Silicon-site arsenic (AsSi) in B20 NiSi (P213, cubic) (1 out of 16) was studied in PBEsol, where its density of states within about 0.4 eV of the Fermi level equals 0.363 states/eV per atom.
Within PBEsol, Co1 Ge2 Mn1 (P6/mmm, hexagonal) is found to have a density of states within about 0.4 eV of the Fermi level of 0.673 states/eV per atom, a spin polarisation near the Fermi level of 11.30 % and a largest spin moment on one atom of 1.734 μB.
Within PW91, Co2 Ir1 Ni4 Pt1 Si8 (Cm, monoclinic) is found to have a density of states within about 0.4 eV of the Fermi level of 0.330 states/eV per atom and an energy of mixing from IrCoNi2Si4 and PtCoNi2Si4 in the Pm structure of -0.916 meV/atom.
A neutral carbon interstitial defect (C(i)) in MgCu2-type BaRh2 (24 atoms/cell) was studied in r2SCAN, where its density of states within about 0.4 eV of the Fermi level equals 1.004 states/eV per atom.
Nitrogen-site boron (BN) in Hf1 Mo1 N2 (P-6m2, hexagonal) (1 out of 18) was studied in LDA, where its density of states within about 0.4 eV of the Fermi level equals 0.259 states/eV per atom.
Tellurium-site selenium (SeTe) (site 1 of 8) in Mo3 Te8 W1 (Pm, monoclinic) (1 out of 16) was studied in rev-vdW-DF2, where its density of states within about 0.4 eV of the Fermi level equals 0.345 states/eV per atom.
Within AM05, tin-site antimony (SbSn) in Ge5 Si2 Sn1 (P3m1, trigonal) (1 out of 4) (remark: doubtful) is found to have a density of states within about 0.4 eV of the Fermi level of 0.129 states/eV per atom.
Sc substituting for Ti in ZrTiC2 (R-3m) (1 in 7) was studied in PBEsol, where its density of states within about 0.4 eV of the Fermi level equals 0.180 states/eV per atom.
A neutral lead vacancy (VPb) in O6 Pb2 Ta1 Ti1 (P4/mmm, tetragonal) (30 atoms/cell) was studied in revPBE, where its density of states within about 0.4 eV of the Fermi level equals 0.150 states/eV per atom.
Within r2SCAN, a neutral tantalum vacancy (VTa) in C2 Ta1 W1 (Pmm2, orthorhombic) (32 atoms/cell) is found to have a density of states within about 0.4 eV of the Fermi level of 0.417 states/eV per atom.
rock-salt ScN (Fm-3m) was studied in WC, where its density of states within about 0.4 eV of the Fermi level equals 0.038 states/eV per atom.
Hf3Ti5N4 (Amm2) was studied in r2SCAN, where its density of states within about 0.4 eV of the Fermi level equals 0.437 states/eV per atom.
Ni3 Pt1 Si4 (R3, rhombohedral) was studied in LDA, where its density of states within about 0.4 eV of the Fermi level equals 0.380 states/eV per atom.
Co5 Fe3 Pt8 (Amm2, orthorhombic) was studied in PBEsol, where its density of states within about 0.4 eV of the Fermi level equals 1.045 states/eV per atom, its spin polarisation near the Fermi level equals -48.46 % and its largest spin moment on one atom equals 2.930 μB.
Within r2SCAN, Sr2Pd2In (P-1) is found to have a density of states within about 0.4 eV of the Fermi level of 0.429 states/eV per atom.
Within PW91, schreibersite (Fe3P) is found to have a density of states within about 0.4 eV of the Fermi level of 0.846 states/eV per atom, a spin polarisation near the Fermi level of -40.67 % and a largest spin moment on one atom of 2.303 μB. When it is measured, the ordered moment is 1.25 μB (for Fe, neutron diffraction).